First-principles data

| formula | space group | case | functional | result | observed |
|---|---|---|---|---|---|
| monoclinic Li$_{3}$Lu$_{4}$AuO$_{8}$ | Pm | - | hybrid DFT (HSE06) | calculated minimum direct band gap 4.37 eV; ρ$_{calc}$ 8.67 g cm⁻³ | - |
| tetragonal SrMnAsF | P4/nmm | double counting: following, kelvin: 600 | PBEsol+DMFT at 600 K, paramagnetic | DMFT gap in the paramagnetic phase 1.2 eV; largest screened local moment along one axis from paramagnetic DMFT 4.6 Bohr magnetons; largest unscreened (instantaneous) local moment along one axis within DMFT 4.60 Bohr magnetons | - |
| cubic BaMg$_{2}$Mo$_{3}$O$_{12}$ | P2$_{1}$3 | - | r2SCAN+U | ρ$_{calc}$ 3.64 g cm⁻³; formation energy with respect to competing phases 84 meV per atom | - |
| cubic Cs$_{2}$TlSbCl$_{6}$ | Fm$\bar{3}$m | - | HSE06 under pressure (with r2SCAN+rVV10's cells and pressures) | HSE06 band gap volume deformation potential 6.57 eV; dE_g/d ln V of the lowest direct gap (HSE06) 6.57 eV | - |
| monoclinic BaRh$_{4}$P$_{4}$ | C2/m | non-spin-polarized | r2SCAN+rVV10 | ρ$_{calc}$ 6.30 g cm⁻³; E$_{coh}$ per atom 5.25 eV atom⁻¹; N(E$_{F}$) 0.436 per eV per atom | - |
| tetragonal CsCuCdSe$_{2}$ | I$\bar{4}$m2 | - | DFT (r2SCAN) | optical dielectric constant calculated with r2SCAN 5.63 | - |
| tetragonal CaPtAs | I4$_{1}$md | - | DFT (r2SCAN) | heat of formation -1.16 eV atom⁻¹ | - |
| trigonal AgTiTe$_{2}$ | P$\bar{3}$m1 | - | optB86b-vdW | ρ$_{calc}$ 7.04 g cm⁻³; formation energy with respect to competing phases 153 meV per atom; N(E$_{F}$) 0.38 per eV per atom | - |
| tetragonal CaCo$_{2}$Si$_{2}$ | I4/mmm | - | DFT (r2SCAN) | heat of formation -0.55 eV atom⁻¹ | - |
| Na2C2 | P42/mnm | start: r²SCAN | G0W0 from r2SCAN | G0W0-corrected r2SCAN minimum direct band gap 7.51 eV; difference between the direct and fundamental band gaps (G0W0 from r2SCAN) 0.43 eV | - |
| cubic NH$_{4}$Cl (ammonium chloride) | P$\bar{4}$3m | - | diffusion Monte Carlo on cohesion (with LDA's fixed nodes) | E$_{coh}$ (DMC) 3.28 eV atom⁻¹ | NH4Cl (solid, Pm-3m): cohesive energy = 3.0737 eV per atom (enthalpy of atomisation at 298 K) |
| tetragonal YCd$_{2}$ | I4/mmm | - | DFT (r2SCAN) | G 27 GPa; modulus of elasticity 71 GPa | - |
| ZnAl2Sb2Te | Imm2 | - | HSEsol | total magnetic moment per atom 0.00 μB/atom | - |
| Ni5Be4P | R-3m | - | DFT (r2SCAN) | V/N 9.1 A^3/atom | - |
| orthorhombic ScFeAs | Pnma | - | DFT (r2SCAN) | ρ$_{calc}$ 6.11 g cm⁻³; formation energy with respect to competing phases 178 meV per atom; E$_{coh}$ per atom 4.74 eV atom⁻¹; N(E$_{F}$) 0.23 per eV per atom | - |
| monoclinic FeSbTe | P2$_{1}$/c | - | DFT (r2SCAN) | maximum local magnetic moment 1.51 Bohr magnetons; magnetization 0.00 T; absolute spin polarisation at the Fermi level 0.0 %; ferromagnetic stabilization energy relative to the lowest competing magnetic order -108 meV per magnetic atom | - |
| rhombohedral CrVO$_{3}$ | R32 | double counting: following, kelvin: 600 | PBEsol+DMFT at 600 K, paramagnetic | calculated energy gap of the paramagnetic state from dynamical mean-field theory 0.8 eV; largest screened local moment along one axis from paramagnetic DMFT 2.9 Bohr magnetons; largest unscreened (instantaneous) local moment along one axis within DMFT 3.03 Bohr magnetons | - |
| tetragonal AuThN | I4$_{1}$/amd | - | hybrid DFT (HSE06) | calculated band gap E$_{g}$ 0.11 eV | - |
| tetragonal Cs$_{3}$OCl | I4/mcm | - | DFT-PBEsol | V/N 34.6 A^3/atom | Cs3OCl (Pnma): volume = 34.30 Å³/atom (diffraction) |
| monoclinic KHTeO$_{4}$ | C2/c | - | DFT (r2SCAN) | total magnetic moment per atom 0.00 μB/atom | - |
| Mg2TaPt3 | P4/mmm | - | DFT (r2SCAN) | ρ$_{calc}$ 14.34 g cm⁻³; formation energy with respect to competing phases 17 meV per atom; E$_{coh}$ per atom 5.56 eV atom⁻¹; N(E$_{F}$) 0.40 per eV per atom | - |
| triclinic NbReO$_{2}$(PO$_{4}$)$_{2}$ | P$\bar{1}$ | - | DFT (r2SCAN) | total magnetic moment per atom 0.00 μB/atom | - |
| trigonal RbMn$_{2}$AlO$_{6}$ | P$\bar{3}$1m | - | r2SCAN+rVV10 | V/N 14.0 A^3/atom | - |
| rhombohedral MnCl (manganese(I) chloride) | R$\bar{3}$m | - | r2SCANh | calculated band gap E$_{g}$ 2.39 eV | - |